Simulation summary

BaPdO3 (P63mc), -2.4% uniaxial deformation along [11-20] by r²SCAN (remark: without LO-TO splitting) → ω_max(Γ) 608 cm⁻¹
TaSe2 (R-3m) by r²SCAN+D3(BJ) → lattice parameter a 3.479 Å, c lattice constant 19.22 Å, theoretical density 8.377 g cm⁻³, ⟨dNN⟩ 2.590 Å, d_min(Se–first shell) 2.590 Å, maximum first-shell Se–neighbour separation r_max 2.590 Å [experimental value: a = 3.428, c = 19.1 Å (3R, phase reported at Ta excess x 0.03-0.25), density 8.593 g/cm³ (CdCl2 type, powder, X-ray density)]
YSH (P63/mmc), ε_biax = +2% in the (11-20) plane, all other strains zero by HSE → ⟨dNN⟩ 2.412 Å, d_min(Y–first shell) 2.180 Å, maximum first-shell Y–neighbour separation r_max 2.205 Å
TaAl2 (P6/mmm) by HSE (remark: without LO-TO splitting) → ω_max(Γ) 375 cm⁻¹
CsAcTeSe (R3m), -1% uniaxial deformation along [11-20] by HSE → calculated direct band gap 3.017 eV
LuSi2TaO8 (I-4) by PET-OMAD-S (machine-learned potential) → lowest ω_opt(Γ) (< 0 if imaginary) 134.2 cm⁻¹, directionally averaged lattice thermal conductivity κL at 300 K 6.908 W/m·K, lattice thermal conductivity κ⊥ (normal to c) at 300 K 8.276 W/m·K, κL,c(300 K) 4.173 W/m·K, average lattice thermal conductivity of the isotopically pure crystal at 300 K 6.914 W/m·K
Li2TeIBr5 (Cm) by rVV10 → average volume per atom 29.1 Å³ per atom
SrMgBiH (P4/nmm) by SevenNet-l3i5 (machine-learned potential) → average volume per atom 25.1 Å³ per atom
AgAuZnGeTe4 (I-4) by GGA-PBEsol → formation enthalpy -0.10 eV per atom
Pb2SiGe3 (Cm), pressurized to 4 GPa by LDA → average volume per atom 24.4 Å³ per atom
HfNi5 (Cmmm), +3% (100) biaxial strain by HSE → calculated E_gap 0.00 eV
CrS2 (Pa-3) by SevenNet-l3i5 (machine-learned potential) → average volume per atom 15.7 Å³ per atom
HfZrTaNb5S12 (P1) by TM → formation enthalpy -1.21 eV per atom
Ti3VC2Ga2 (P3m1) by HSE → calculated E_gap 0.00 eV
RbNaZn2P2 (P-3m1) by GW (G₀W₀@HSE06) → calculated direct band gap 1.847 eV
NiAg2Si (I4/mmm) by r²SCAN+rVV10 → D(E) averaged from about 0.2 eV below to about 0.2 eV above EF 0.399 states/eV per atom, ⟨vF⟩ 7.177 10⁵ m/s
Ca2FeO3 (Immm) by BEEF-vdW (remark: not the ground state) → maximum site-projected spin moment 3.526 μ_B
SrMgGaGe2 (I-4m2) by GGA-PBEsol (remark: without LO-TO splitting) → ω_max(Γ) 256 cm⁻¹
rhombohedral BaBiO3 by HSE → lattice parameter a 6.175 Å, c lattice constant 14.93 Å, theoretical density 7.969 g cm⁻³, ⟨dNN⟩ 2.249 Å, average nearest-neighbor distance around Bi (CN = 6) 2.206 Å [experimental value: a = 6.173, c = 15.015 Å (diffraction); BaBiO3 (orthorhombic): density 7.88 g/cm³]
WMoRu (P4/nmm), on the lattice of NbMoRu by HSE12s → calculated E_gap 0.00 eV
Sn3PbO6 (R3) by GGA-PBEsol → theoretical density 6.145 g cm⁻³, ⟨dNN⟩ 2.106 Å, lattice parameter a 5.469 Å, average nearest-neighbor distance around Pb (CN = 3) 2.182 Å, average nearest-neighbor distance around Sn (CN = 3) 2.127 Å
Ga2AlAs2P (Cm) by r²SCAN → theoretical density 4.379 g cm⁻³, ⟨dNN⟩ 2.396 Å, lattice parameter a 20.50 Å, cell parameter along the b axis 3.949 Å, c lattice constant 6.506 Å, conventional unit-cell parameter β 90.02 degrees
NbMoCN (R3m), at 2.5 GPa by LDA → D(E) averaged from about 0.2 eV below to about 0.2 eV above EF 0.415 states/eV per atom, ⟨vF⟩ 5.101 10⁵ m/s
SrY2F8 (C2/m), -1% uniaxial strain along [001] by GGA-PBEsol → average volume per atom 13.0 Å³ per atom